Calculated properties

BaSr₂CaS₄ (Cmmm, #65); vdW-DF2; volume 29 Å³/atom
HfPtSSe₃ (P3m1, #156), +1.5% (0001) biaxial strain; rVV10; volume 24 Å³/atom
Sc₃CoIn₂ (P4/mmm, #123); BLYP; volume 21 Å³/atom
Sc₂Ti₂SiGe (Imma, #74); HSE06; volume 18 Å³/atom
HfZr₅In₃N₃ (Cm, #8); PET-OMat-S (machine-learned potential); volume 18 Å³/atom
InAl₃As₂Sb₂ (R3m, #160), -1.5% (0001) biaxial strain; GGA-PBEsol; volume 27 Å³/atom
SiH₃I (Pmn2₁, #31), at a pressure of 4.5 GPa; rVV10; volume 15 Å³/atom; vs experimental value: SiH3I (P21/c) at ambient pressure: volume = 19.59 Å³/atom (diffraction)
Na₂CdCl₄ (Cmmm, #65); r²SCAN; volume 25 Å³/atom
LiScPtSi (F4̄3m, #216), +2% (001) biaxial strain; SevenNet-l3i5 (machine-learned potential); volume 15 Å³/atom
K₂MgH₃F (Immm, #71); LDA; volume 14 Å³/atom
FeB₂ (Pmmn, #59); HSE06; volume 7 Å³/atom; vs experimental value: FeB2 (P6/mmm): volume = 8.12 Å³/atom (diffraction)
W2IrCu (I4/mmm); r²SCAN; volume 14 Å³/atom